DFT results

t-tellurium, -1% strain applied along the [11-20] axis by PBE+D3 (remark: without LO-TO splitting) → maximum zone-center phonon frequency (no LO-TO splitting) 126 cm^-1 [experiment: unstrained Te (crystalline tellurium (helical chains), P3121): highest zone-centre phonon = 144 cm⁻¹ (Raman spectroscopy)]
PtCuSn2 (space group #164), (0001) biaxial strain, ε = -1% by WC → cell volume per atom 19.3 Å³ per atom
FeCoPdNi (space group Pmmm) by DFT-PBE → density of states within about 0.2 eV of the Fermi energy 0.723 states/eV per atom, average band velocity magnitude at E_F 3.449 10⁵ m/s, spin polarisation in the vicinity of the Fermi level -59.34 %, highest spin magnetic moment among all atomic sites 2.917 Bohr magnetons
LaYSc2O6 (space group #164) by mBJ → CBM effective mass 1.15 m_0
Pb2SbVO6 (space group #25), -1% strain applied along the [010] axis by DFT-PBEsol → maximum first-shell O–neighbour separation r_max 2.107 Å, average transverse strain 0.406 %
ordered Sn0.3125Ge0.4375Si0.25 (space group #156) by PET-OMAD-S (machine-learned potential) → ΔH_f 0.10 eV per atom
AlBN2 (space group #115), biaxially strained by +2% in the (110) plane, cell otherwise fixed by DFT-HSE06 → calculated band gap 4.38 eV
Sc2InAlN4 (space group P2/m), +2.25% uniaxial strain along [001] by DFT-HSE06 → calculated minimum vertical band gap 2.655 eV
BaMg2Bi2 (space group P-3m1) by DFT-r2SCAN → calculated minimum vertical band gap 1.074 eV
InN (indium mononitride) (space group #216), (001) biaxial strain, ε = -3% by PET-OMAD-S+D3(BJ) (machine-learned potential) → minimum optical phonon frequency ω_min at the Γ point (imaginary modes negative) 470.6 cm^-1
violarite (FeNi2S4) (space group Fd-3m), -1.5% biaxial strain in the (111) plane by DFT (LDA) → density of states within about 0.4 eV of the Fermi energy 0.529 states/eV per atom
GeSb2Se4 (space group #119), at 1 gigapascals by DFT-PBE → cell volume per atom 26.6 Å³ per atom